{"formula": "Ge1 La2 Rh3(01-12) surface", "sg": "R-3m", "xc": "r²SCAN", "E_vac − EF [eV]": 3.23}
{"formula": "palmierite-type strontium orthovanadate", "xc": "r²SCAN", "heat of formation [eV atom⁻¹]": -3.12}
{"formula": "Ca1 O9 V4", "sg": "P4/n", "xc": "r2SCAN+U", "cell volume per atom [Å³/atom]": 12.3, "measured": "volume = 12.42 Å³/atom (diffraction)"}
{"formula": "TiPt2Cu", "sg": "I4/mmm", "xc": "r²SCAN", "magnetic moment per atom [μ_B/atom]": 0.00}
{"formula": "La2 Se4 Sr1(100) surface", "sg": "I-42d", "xc": "r2SCAN+rVV10", "remark": "may be polar", "surface energy σ [J m⁻²]": 1.02}
{"formula": "Cu2 Se2 Sn1 Te2 Zn1(111) surface", "sg": "P1", "xc": "r²SCAN", "remark": "may be polar", "surface energy σ [J m⁻²]": 0.43}
{"formula": "Ti2GeO6", "sg": "Ibam", "xc": "r2SCAN+rVV10", "calculated band-gap energy [eV]": 4.49}
{"formula": "N40 Rh1 Si29", "sg": "Pm", "xc": "r²SCAN", "remark": "the magnetic order is undecided", "site magnetic moment (max.) [Bohr magnetons]": 0.40, "μ0M [T]": 0.02, "FM stabilisation energy against the most favourable competing order [meV per magnetic atom]": -1}